Simulation summary

At the rigid-ion Morse (force field) level, Ba3SrSn4O12 [Im-3m] shows a cell volume per atom of 14 Å³ per atom.

At the DFT-LDA level, the (110) surface of RbAuO [I4/mmm] (20.9 Å thin film) shows a VBM depth below vacuum of 3.4 eV.

At the GGA-PBEsol level, the neutral V_{Ni} defect in nickel trialuminide [Cmmm] (48 atoms per supercell) shows an average outward breathing displacement of the defect's nearest neighbours of 0.043 Å and a maximum atomic displacement in the host lattice of 0.104 Å.

According to WC, a sheet of HfPt3S3Te2Se3 (remark: doubtful) has a CBM depth below vacuum of 4.7 eV.

At the GGA-PBEsol level, the Cu_{Ni} defect (next to 8 Ni and 4 Pt) in PtNi3 [Cmmm] (dopant: Cu, 4.17%) shows a unit-cell parameter a of 5.099 Å, a unit-cell parameter b of 7.078 Å, a c of 2.612 Å, an avg. dopant–NN distance (12 neighbors) of 2.567 Å and a ΔV/V (per-atom volumes) of 0.227 %.

At the HSE06 hybrid DFT level, BiSc3Se2Te4 [Pm] shows a theoretical band-gap energy of 1.6 eV.

According to PET-OMat-S (machine-learned potential), the neutral V_{Si} defect (next to 2 Hf, 9 Si and 3 Ti) in HfZrTi2Si8 [C222] (pure-element reservoirs, 36-atom supercell) has an energy of formation of 1.9 eV.

According to GGA-PBEsol, Ge2Bi2Te5 [Cm] has a formation energy per atom of -0.1 eV atom⁻¹. When Ge2Bi2Te5 (P-3m1) is measured, the formation enthalpy is -210 kJ/mol, or -0.2418 eV/atom (powder, 298 K, EMF of concentration cells).

According to DFT-LDA, the (001) surface of HfTa2Si6 [C222] (6.6 Å thin film) has a work function of 4.4 eV.

At the GGA-PBE level, the (110) surface of LaB5P [P4mm] (5.9 Å film) shows a work function of 4.1 eV.

At the GGA-PBEsol level, the (100) surface of CuBiOTe [P4/nmm] (8.0 Å thin film) shows a surface energy γ of 0.4 J/m^2.

According to GGA-PBE, the (10-10) surface of cobalt digermanide [P-3m1] (5.3 Å thin film) has a surface energy γ of 0.4 J/m^2.

According to r2SCAN meta-GGA, the (110) surface of MgZnO2 [P4/mmm] (8.5 Å thin film) has a CBM depth below vacuum of 2.7 eV.

At the GGA-PBEsol level, the Al_{Si} defect in Cs2SiSe3 [C2/m] (dopant: Al, 16.7%) (remark: doubtful: the moment doesn't fit the electron count, so bands are partly filled on this k-mesh) shows a total magnetization of the cell of 0.750 μB and a highest spin magnetic moment among all atomic sites of 0.081 μB.

At the PET-OMat-S (machine-learned potential) level, As substituting for S (site 3 of 3) in W2S3Se [P-6m2] (1 in 18) (remark: doubtful: it includes the strain energy of another functional's geometry) shows a substitution energy E_sub of 1.6 eV.

According to r2SCAN meta-GGA, the neutral V_{O} defect in yttria [R-3c] (30-site supercell, μ_Y at the Y-rich limit) has an energy of formation of 0.7 eV.